crystal & space group & system & experiment & functional & result \\
\hline
ordered Sc0.2Al0.8N & No. 8 & point defect Sc_Al^{0} (site 3 of 4), 50-atom cell & Sc0.2Al0.8N (alloy, P63mc): band gap 5.0 eV (film, absorption edge from spectroscopic ellipsometry) & revM11 & calculated largest energy gap near the Fermi level 9.535 eV; calculated electronic gap between occupied and empty levels 9.535 eV \\
LaCu3S3 & R-3 & Y substituting for La, 1 in 4 & - & DFT (r2SCAN) & calculated largest energy gap near the Fermi level 1.435 eV; calculated electronic gap between occupied and empty levels 1.435 eV \\
ordered Ge0.25Si0.75 & No. 115 & point defect P_Si (site 3 of 4), 1 in 24 & - & hybrid DFT (HSE06) & calculated largest energy gap near the Fermi level 0.693 eV; calculated electronic gap between occupied and empty levels 0.000 eV \\
RbCO2 & No. 55 & point defect He_i^{0}, 32-atom cell & - & PBEsol0 & calculated largest energy gap near the Fermi level 5.497 eV; calculated electronic gap between occupied and empty levels 5.497 eV \\
Mg7ZnO8 & P4/mmm & Ca substituting for Mg (site 4 of 4), 1 in 28 & - & HSE03 & calculated largest energy gap near the Fermi level 4.580 eV; calculated electronic gap between occupied and empty levels 4.580 eV \\
ZnS & No. 8 & - & ZnS (phase not stated): band gap 3.68 eV (300 K) & DFT (PBEsol) & calculated largest energy gap near the Fermi level 2.148 eV; calculated electronic gap between occupied and empty levels 2.148 eV \\
PtS & No. 131 & point defect Rh_Pt, 1 in 16 & undoped PtS (P42/mmc): band gap 1.4 eV (powder, diffuse reflectance) & hybrid DFT (HSE06) & calculated largest energy gap near the Fermi level 1.360 eV; calculated electronic gap between occupied and empty levels 1.360 eV; total spin magnetic moment of the cell 1 Bohr magnetons; maximum local spin moment 0.718 Bohr magnetons \\
SnClBr & No. 62 & - & - & rVV10 & calculated largest energy gap near the Fermi level 2.463 eV; calculated electronic gap between occupied and empty levels 2.463 eV \\
Mg2GeSiN4 & No. 31 & point defect Bi_Si, 1 in 4 & - & DFT (r2SCAN) & calculated largest energy gap near the Fermi level 1.290 eV; calculated electronic gap between occupied and empty levels 0.422 eV \\
MnBr2 & No. 186 & point defect Va_Br^{0} (site 2 of 2), 24-atom cell & MnBr2 (P-3m1): band gap 5.1 eV (film, 2 layers, 1.7 K, scanning tunnelling spectroscopy) & hybrid DFT (HSE06) & calculated largest energy gap near the Fermi level 2.261 eV; calculated electronic gap between occupied and empty levels 1.385 eV; total spin magnetic moment of the cell 39 Bohr magnetons; maximum local spin moment 4.567 Bohr magnetons \\
ZnIn2SnO6 & No. 146 & point defect In_i^{0}, 40-atom cell & - & DFT (r2SCAN) & calculated largest energy gap near the Fermi level 0.902 eV; calculated electronic gap between occupied and empty levels 0.000 eV \\
perovskite YVO3 & No. 62 & - & band gap 1.5 eV (orthorhombic perovskite, G-type spin and C-type orbital order, single crystal, 10 K, reflectivity with Kramers-Kronig analysis), ordered moment 1.6 μB (distorted perovskite, below 71 K, for V, neutron scattering) & B3PW91 & calculated largest energy gap near the Fermi level 2.392 eV; calculated electronic gap between occupied and empty levels 2.392 eV; maximum local spin moment 1.842 Bohr magnetons \\